Crystal & Symmetry & Functional & Bulk modulus [GPa] & measured \\
\hline
SrYSc2Si2S2 & Pmmn & DFT-r2SCAN & 84 & - \\
Cd(NH3)F2·H2O & Cm & r²SCAN+D4 & 55 & - \\
chalcopyrite ZnSiP2 & I-42d & DFT-r2SCAN & 94 & bulk modulus 97.5 GPa (powder) \\
BaSc2Zr2Sb2S & I4/mmm & DFT-r2SCAN & 73 & - \\
V3W2Bi2 & I4/mmm & DFT-r2SCAN & 72 & - \\
Ho2PdSn6 & Cmmm & DFT-r2SCAN & 70 & - \\
LaBiO3 & R-3m & r²SCAN+U & 44 & - \\
Pt3AgSn4 & P-3m1 & DFT-r2SCAN & 110 & - \\
K3Ta2As4O12Cl & P-3 & DFT-r2SCAN & 25 & - \\
Sc6Ge5Se18 & P-3m1 & r²SCAN+rVV10 & 29 & - \\
CsVO3 & Pbcm & r²SCAN+rVV10 & 30 & bulk modulus 62.9 GPa (single crystal, isothermal, linear P-V fit, single-crystal XRD) \\
HfZrN & P3m1 & DFT-r2SCAN & 166 & - \\
Ti4Pd20AgAu11In4 & P2/m & DFT-r2SCAN & 165 & - \\
Ca2NiAu & P-1 & DFT-r2SCAN & 49 & - \\
Mg10Mn3O16 & C2/m & r²SCAN+U & 142 & - \\
KCa2La2Fe2TiSbO12 & P-1 & DFT-r2SCAN & 77 & - \\